Calculated properties

Formula & Symmetry & Case & observed & Method & Remark & Result \\
\hline
S3SeSnV & #156 & [11-20]–[1-100] shear strain: +3.6% & - & LDA & - & density of electronic states g(E) within roughly 0.2 eV on either side of the Fermi level 0.289 states/eV per atom; spin polarization near the Fermi level 82.29 %; largest on-site spin moment 1.319 μB \\
InCu7O4 & P2/m & +3% biaxial strain in the (100) plane & - & MACE-MPA-0 (machine-learned potential) & - & strain energy 4.169 meV atom⁻¹; average in-plane stress (tensile positive) 1.554 GPa \\
silicon-XII & - & +1% strain applied along the [0001] axis & - & Stillinger-Weber (force field) & - & strain energy 0.310 meV atom⁻¹; σ (uniaxial, tension positive) 0.442 GPa \\
C4NbTi3 & #215 & - & - & revPBE & - & density of electronic states g(E) within roughly 0.2 eV on either side of the Fermi level 0.402 states/eV per atom \\
ScPb2NbO6 & Amm2 & -1% biaxial strain in the (001) plane & - & MS2 & - & V/N 13.8 Å³ per atom \\
ScGaO3 & R3c & - & - & PET-OMat-S (machine-learned potential) & - & V/N 11.0 Å³ per atom \\
D022 titanium trialuminide & - & - & - & LDA & - & density of electronic states g(E) within roughly 0.2 eV on either side of the Fermi level 0.445 states/eV per atom; ⟨vF⟩ 4.508 10⁵ m/s \\
SnCl4 (tin tetrachloride) & #13 & - & - & PBE & - & computed Eg^dir 2.108 eV \\
CuInCr2Se6 & R3 & - & - & LAK & - & total magnetic moment per atom 0.43 μ_B/atom \\
BiNd2O2 & #139 & +1% equibiaxial strain in (001) & unstrained BiNd2O2 (I4/mmm): a = 3.993 Å (powder) & PBEsol & - & unit-cell parameter a 3.967 Å; c 13.50 Å; ρ_calc 8.277 g/cm³; ⟨dNN⟩ 2.547 Å; shortest Nd nearest-neighbour distance 2.286 Å; maximum first-shell Nd–neighbour separation r_max 2.286 Å \\
GeSi11 & #156 & - & - & MACE-MPA-0 (machine-learned potential) & - & V/N 20.8 Å³ per atom \\
Co4MnP4W3 & #6 & - & - & RPBE & - & total magnetic moment per atom 0.30 μ_B/atom \\
O3ScY & #148 & - & - & LDA & - & formation energy from the elements -3.87 eV atom⁻¹ \\
LiAgMn2O4 & P2/m & no spin & - & PBE & doubtful & E − EFM (FM-initialized reference) 1177 meV per Mn atom \\
MgCdZnO3 & P21 & +1.5% biaxial strain in the (001) plane & - & PBEsol & doubtful: it relaxed to a cell whose proportions differ from the given one's by over 8% & CBM effective mass 0.20 m0 \\
As2CaIr2 & #139 & - & - & PET-OMat-S (machine-learned potential) & - & V/N 19.5 Å³ per atom \\